Crystal, Space group, System, experiment, Theory, Remark, Result
CdZnTe2, P3m1, -0.8% uniaxial strain along [1-100], -, GGA-PBEsol, -, directionally averaged hole effective mass (harmonic mean) 0.181 m₀; strain-induced change in total energy 0.336 meV atom⁻¹; uniaxial stress σ (positive in tension) -0.380 GPa
FeB-type HfSi, "Pnma, orthorhombic", -, formation enthalpy -142 kJ/mol (298 K), r²SCAN, doubtful: it includes the strain energy of another functional's geometry, E_f -0.85 eV atom⁻¹
Bi2OSe2, -, sheet, -, GGA-PBE, -, average distance from each atom to its closest neighbor 2.607 Å; distance between the outermost atomic planes 12.24 Å; a-axis lattice constant 4.051 Å; mean first-shell distance ⟨R⟩ for the Se site 2.890 Å
Ni3Fe, "I4/mmm, tetragonal", -, Ni3Fe (Pm-3m): volume 11.14 Å³/atom (diffraction), GGA-PBEsol, -, volume per atom 10.6 A^3/atom
anatase HfO2, I41/amd, -, "HfO2 (monoclinic, P21/c): smallest direct gap 5.61 eV (powder, 300 K, diffuse reflectance)", mBJ, -, theoretical minimum vertical band gap 6.308 eV
8H-SiC, "P63mc, hexagonal", -1.6% uniaxial strain along [1-100], -, GGA-PBE, -, avg. transverse strain ε_T 0.238 %
SnSiO4, Cmmm, +1.6% uniaxial strain along [100], -, GGA-PBE, -, average ε_∞ 4.072
Ca2In2O5, "Pmm2, orthorhombic", -, -, SevenNet-l3i5 (machine-learned potential), -, lowest optical phonon frequency at Γ (imaginary shown as negative) 78.87 cm⁻¹
zincblende ZnS, -, -, band gap 3.6 eV (sphalerite), HSE06@PBE, -, theoretical band-gap energy 3.14 eV
Hf2TiSiO8, "I-4m2, tetragonal", +2.4% uniaxial strain along [110], -, AM05, -, volume per atom 11.4 A^3/atom
SnSSe, -, isolated sheet, -, HSEsol, doubtful, electron affinity χ 5.63 eV
LiGaS2, P3m1, -, -, GGA-PBEsol, doubtful, average distance from each atom to its closest neighbor 2.243 Å
Ag3Sn, P-6m2, at 5 GPa, -, WC, -, density of electronic states g(E) within roughly 0.2 eV on either side of the Fermi level 0.262 states/eV per atom; mean Fermi velocity ⟨v_F⟩ 12.39 10⁵ m/s
K2NiF4-type Rb2MnF4, -, +1.5% biaxial strain in the (001) plane, -, PET-OMat-S (machine-learned potential), -, volume per atom 19.0 A^3/atom
Ga4N, "Pm-3m, cubic", on the lattice of Fe4N, -, r²SCAN, -, density of electronic states g(E) within roughly 0.2 eV on either side of the Fermi level 0.352 states/eV per atom
KScHf2O6, "Amm2, orthorhombic", -, -, r²SCAN, -, volume per atom 13.6 A^3/atom